1. A-La2O3, +1% biaxial strain in the (0001) plane: PBE+SOC calculated E_g^dir 3.945 eV [expt.: La2O3 (C-form, Ia-3): optical gap = 5.6 eV (film, onset of strong absorption, UV absorption edge)]
2. O4SZn (F-43m, #216): HSE06@PBE calculated E_g^dir 6.218 eV
3. AlCl4Cu (Cmmm, #65): HSE06 calculated E_g^dir 2.967 eV [expt.: AlCl4Cu (P-42c): optical gap = 4.39 eV (powder, diffuse reflectance)]
4. HgZnTe2 (P3m1), on the lattice of CdZnTe2: SCAN (remark: doubtful: the gap is so narrow that the bands may be crossed or inverted) calculated E_g^dir 0.047 eV
5. AlAs3Ga2 (I-4m2, #119), +3% uniaxial strain along [110]: GW (G0W0 from PBE) calculated E_g^dir 1.208 eV
6. Y2Sc2GaN5 (R3m): PBEsol calculated E_g^dir 1.049 eV
7. CCd4F4 (I4/mmm, #139): HSE06@PBE calculated E_g^dir 2.788 eV
8. AuKLi2O2 (I4mm, #107), +1% uniaxial strain along [110]: PBEsol+D3(BJ) calculated E_g^dir 3.110 eV
9. gray Se: HSE06@PBE calculated E_g^dir 1.712 eV [expt.: smallest direct gap = 1.95 eV (at an unstated temperature)]
10. CdMg4S5 (R3m, #160): r2SCAN calculated E_g^dir 2.860 eV
11. LiNaNbO6Ta (R3, #146), +3.6% biaxial strain in the (0001) plane, other dimensions held: PBE calculated E_g^dir 3.054 eV
12. MoO6W (P21, #4), -1% biaxial strain in the (001) plane: PBEsol calculated E_g^dir 1.358 eV
13. BiLiO6Ti2 (R3, #146): r2SCANh calculated E_g^dir 3.915 eV
14. chalcopyrite ZnSnAs2 (I-42d), at 6 GPa: r2SCANh calculated E_g^dir 1.055 eV [expt.: ZnSnAs2 (I-42d) at ambient pressure: band gap = 0.75 eV]
15. ZrGeSi2O8 (P3): PBE0@PBE calculated E_g^dir 7.287 eV
16. C (R-3, #148): rSCAN calculated E_g^dir 5.013 eV [expt.: C (diamond, Fd-3m): smallest direct gap = 7.3 eV (Γ25'v to Γ15c)]